- NiB (Cmcm): DFT (r2SCAN) compression modulus 278 GPa
- Li2AgSn intermetallic (No. 216): DFT-PBE atomic volume 18 A^3/atom [measured: volume 17.58 Å³/atom (diffraction)]
- silver tantalum sulfide (Ag3Ta5S12) (No. 8): DFT (r2SCAN) volumetric mass density 6.43 g/cm3, energy above the convex hull of competing phases 47 meV per atom, cohesion energy 5.09 eV atom⁻¹, DOS at E_F 0.22 per eV per atom
- potassium lithium strontium arsenide (KLi2SrAs2) (No. 164), NM calculation: DFT (r2SCAN) modulus of rigidity 17.2 GPa, Young's modulus 42.5 GPa
- TiOF2 (titanium oxyfluoride) (No. 80): DFT (r2SCAN) atomic volume 19 A^3/atom
- LiMn2O4 (lithium manganese oxide) (No. 164): r2SCAN+U ΔE_f -2.0 eV atom⁻¹ [measured: LiMn2O4 (Fd-3m): formation enthalpy -1381 kJ/mol (298 K)]
- barium gold selenide (BaAu2Se2) (No. 141): DFT-PBE volumetric mass density 7.46 g/cm3, energy above the convex hull of competing phases -16 meV per atom, cohesion energy 3.54 eV atom⁻¹
- Na2BaSiO4 (No. 121): DFT (r2SCAN) magnetic moment per atom 0.0 Bohr magnetons per atom
- sodium aluminum telluride (NaAlTe2) (No. 140): r2SCAN+rVV10 ΔE_f -0.8 eV atom⁻¹
- Co2F7 (Cm): DFT (r2SCAN) ΔE_f -1.9 eV atom⁻¹
- FeAu3Cl6 (R-3): r2SCAN+U+rVV10 volumetric mass density 6.21 g/cm3
- MgWSi2 (P4/mmm): DFT (r2SCAN) calculated band-gap energy 0.0 eV
- V2B2As (P-6m2): DFT-PBE magnetic moment per atom 0.0 Bohr magnetons per atom
- V8Ir intermetallic (No. 148), NM calculation: DFT (r2SCAN) modulus of rigidity 56.5 GPa, Young's modulus 156 GPa
- iron gallium rhodium oxide (FeGaRh2O6) (No. 187): r2SCAN+U calculated band-gap energy 1.0 eV
- LiY3As2Se2 (No. 166): hybrid DFT (HSE06) magnetic moment per atom 0.0 Bohr magnetons per atom
- Ce4U3O12 (P-3m1): PET-OMat, harmonic, on a structure that the potential relaxed and DFT didn't wavenumber of the lowest-lying q = 0 optical phonon computed with an ML potential (negative for an unstable mode) 33 cm^-1, ML-potential frequency of the top Gamma-point phonon excluding the LO shift 432 cm^-1, minimum phonon frequency over cell-doubling q-points with a machine-learned interatomic potential (negative values denote imaginary frequencies) 19 cm^-1, frequency of the most unstable phonon mode with a machine-learned interatomic potential (negative, or 0 if all modes are stable) 0 cm^-1, MLIP maximum phonon frequency 461 cm^-1, MLIP-predicted mean phonon wavenumber 249 cm^-1
- CaMgP2Se6 (No. 2): r2SCAN+rVV10 atomic volume 24 A^3/atom
- K2InIO6 (No. 225): DFT-PBE atomic volume 14 A^3/atom
- TiW4C5 (R-3m): DFT (r2SCAN) volumetric mass density 13.51 g/cm3, energy above the convex hull of competing phases 50 meV per atom, cohesion energy 7.76 eV atom⁻¹, DOS at E_F 0.15 per eV per atom
- RbLiHfO3 (Cmcm): r2SCANh ΔE_f -2.8 eV atom⁻¹
- gadolinium beryllium boride (GdBeB) (No. 187): DFT (r2SCAN) modulus of rigidity 73.9 GPa, Young's modulus 180 GPa
- Heusler Fe2TiAl, double counting: fixed, kelvin: 600: PBEsol+DMFT at 600 K with a fixed double counting, paramagnetic band gap of the paramagnetic state from DMFT 0.0 eV, DMFT mass enhancement 1.5, Sommerfeld coefficient γ per formula unit from DMFT 20.8 mJ/(mol K²), largest dynamically screened local magnetic moment along a single axis in the paramagnetic phase (DMFT) 0.5 μB, highest DMFT-calculated instantaneous local moment along the quantization axis 1.75 μB
- gold aluminum sulfide (AuAlS2) (No. 122): DFT (r2SCAN) atomic volume 21 A^3/atom